Computed values

palladium selenide (PdSe₅) (space group #10) by PET-OMAD-S (machine-learned potential) -> cell volume per atom 20.9 Å3/atom
dolomite (MgCaC₂O₆) by PET-OMat-S (machine-learned potential) (remark: without LO-TO splitting) -> highest Γ-point phonon frequency 1415 cm^-1; vs experiment: highest zone-centre phonon = 1441 cm⁻¹ (295 K, Raman)
indium cadmium fluoride (In₂CdF₄) (space group #139), (001) in-plane biaxial strain of +3.6%, no out-of-plane cell relaxation by MS-PBEl -> theoretical minimum direct band gap 1.557 eV
BeZn2SSe2 (space group Imm2) by DFT (PBEsol) -> cell volume per atom 19.5 Å3/atom
Fe8Sb3As (space group I4mm) by r2SCAN+rVV10 (remark: doubtful: it includes the strain energy of another functional's geometry) -> formation energy referenced to the P4/nmm phases of Fe₂As and Fe₂Sb 19.45 meV/atom
cesium calcium cadmium sulfide (Cs₂CaCd₂S₄) (space group #12), under uniaxial strain of -1.2% in the [100] direction by r2SCAN meta-GGA -> longest Cd bond length in the first coordination shell 2.661 Å, mean lateral strain ε_lat 0.267 %
intermetallic HgCu₄ (space group #87) by SCAN+rVV10 -> density of electronic states g(E) within roughly 0.2 eV on either side of the Fermi level 0.275 states/eV per atom
tantalum titanium silicide (TaTiSi₂) (space group #38) by PET-MAD-S 1.6 (machine-learned potential) -> ΔE_f -0.66 eV/atom
ordered Al₀.₅In₀.₅S (space group #166) by MACE-MPA-0 (machine-learned potential) -> cell volume per atom 21.2 Å3/atom
Mo₂SrGe₂C (space group #123) by PBEsol+DMFT -> theoretical band gap E_g 0.00 eV
Mg₄PAsI₂ (space group #10) by HSE06 hybrid DFT -> cell volume per atom 24.1 Å3/atom
ordered Cs₀.₅Rb₀.₅LiSnS₂ (space group #8) by HSE06 hybrid DFT (remark: doubtful: it relaxed to a cell whose proportions differ from the given one's by over 8%) -> theoretical band gap E_g 2.08 eV
LaIrAl5 (space group P4/mmm) by SCAN+rVV10 -> ΔE_f -0.66 eV/atom
intermetallic Ru₃ZnGa₂ (space group #123) by v2-sregTM -> density of electronic states g(E) within roughly 0.2 eV on either side of the Fermi level 1.085 states/eV per atom
AlB2N2P (space group I-4m2), +1.5% uniaxial strain along [110] by r2SCAN meta-GGA -> total energy per atom referenced to zero strain 2.047 meV/atom, longitudinal stress in uniaxial tension (+) or compression (−) 4.910 GPa
SnPb₃S₂Se₂ (space group #65), P = 6 GPa by HSE06 hybrid DFT -> cell volume per atom 25.0 Å3/atom